C6H16Cl2GeP2 (C2/c): calculated and measured properties

Volume: calculated: r2SCAN+rVV10 10.44 Å³/atom | expt.: 10.77 Å³/atom (120 K, diffraction)